First-principles data

With HSEsol, we obtain for SnGdN [P4/nmm, #129] (external pressure of 1 GPa) (remark: without LO-TO splitting) a maximum zone-center phonon frequency (no LO-TO splitting) of 545 cm-1.

Calculations on TaAl₂C₃ [P3̄m1, #164] (+2% isotropic strain within the (101̄0) plane) with r2SCAN (remark: without LO-TO splitting) yield a maximum zone-center phonon frequency (no LO-TO splitting) of 675 cm-1.

Calculations on AlMn₂Fe₂ [R3̄m, #166] with PBEsol (remark: without LO-TO splitting) yield a maximum zone-center phonon frequency (no LO-TO splitting) of 394 cm-1.

Calculations on HfSeH₂ [R3̄m, #166] (-2% isotropic strain within the (0001) plane) with r2SCAN+D3(BJ) (remark: without LO-TO splitting) yield a maximum zone-center phonon frequency (no LO-TO splitting) of 1457 cm-1.

Calculations on Ga₂Ni₃Ba [P6/mmm, #191] with PBEsol (remark: without LO-TO splitting) yield a maximum zone-center phonon frequency (no LO-TO splitting) of 262 cm-1.

With r2SCAN, we obtain for Ga₂O₃ [Pnma, #62] (remark: without LO-TO splitting) a maximum zone-center phonon frequency (no LO-TO splitting) of 802 cm-1. In experiments on Ga2O3 (C2/m), the highest zone-centre phonon is 767 cm⁻¹ (at room temperature, by Raman scattering, on a single crystal).

Calculations on CdLiPTe₄ [I4̄, #82] with PET-OMat-S (machine-learned potential) (remark: without LO-TO splitting) yield a maximum zone-center phonon frequency (no LO-TO splitting) of 340 cm-1.

Calculations on BiBa₄AsO₈ [Cmmm, #65] (ε_[100] = +0.75%, uniaxial) with MACE-MPA-0 (machine-learned potential) (remark: without LO-TO splitting) yield a maximum zone-center phonon frequency (no LO-TO splitting) of 598 cm-1.

Calculations on ordered Si₀.₅Ge₀.₅ [P6₃mc, #186] (+1% equibiaxial strain in (101̄0), other strain components zero) with HSE06 (remark: without LO-TO splitting) yield a maximum zone-center phonon frequency (no LO-TO splitting) of 415 cm-1. Experiment gives Si0.5Ge0.5 (diamond-type random alloy, Fd-3m) a highest zone-centre phonon of 490 cm⁻¹ (film, 300 K, Raman scattering).

Calculations on CdAgBi [P63mc] with PBEsol (remark: without LO-TO splitting) yield a maximum zone-center phonon frequency (no LO-TO splitting) of 127 cm-1.

With PET-MAD-S 1.6 (machine-learned potential), we obtain for Fe2GaV [Fm-3m] (-0.75% biaxial strain in the (001) plane) (remark: without LO-TO splitting) a maximum zone-center phonon frequency (no LO-TO splitting) of 318 cm-1.

Calculations on Ir₂HfSi₂ [I4/mmm, #139] (lattice parameters set to HfNi₂Si₂ values) with PBEsol (remark: without LO-TO splitting) yield a maximum zone-center phonon frequency (no LO-TO splitting) of 721 cm-1.

Calculations on NiAs-type MgS with PBEsol (remark: without LO-TO splitting) yield a maximum zone-center phonon frequency (no LO-TO splitting) of 410 cm-1. In experiments on MgS (Fm-3m), the highest zone-centre phonon is 240 cm⁻¹ (infrared spectroscopy).

Calculations on TiCoAl5 [P4/mmm] with PBEsol (remark: without LO-TO splitting) yield a maximum zone-center phonon frequency (no LO-TO splitting) of 383 cm-1.

With PBEsol, we obtain for PtRh₅ [Cmmm, #65] (remark: without LO-TO splitting) a maximum zone-center phonon frequency (no LO-TO splitting) of 236 cm-1.

Calculations on PtTiS₂Se₂ [P3̄m1, #164] with rev-vdW-DF2 (remark: without LO-TO splitting) yield a maximum zone-center phonon frequency (no LO-TO splitting) of 336 cm-1.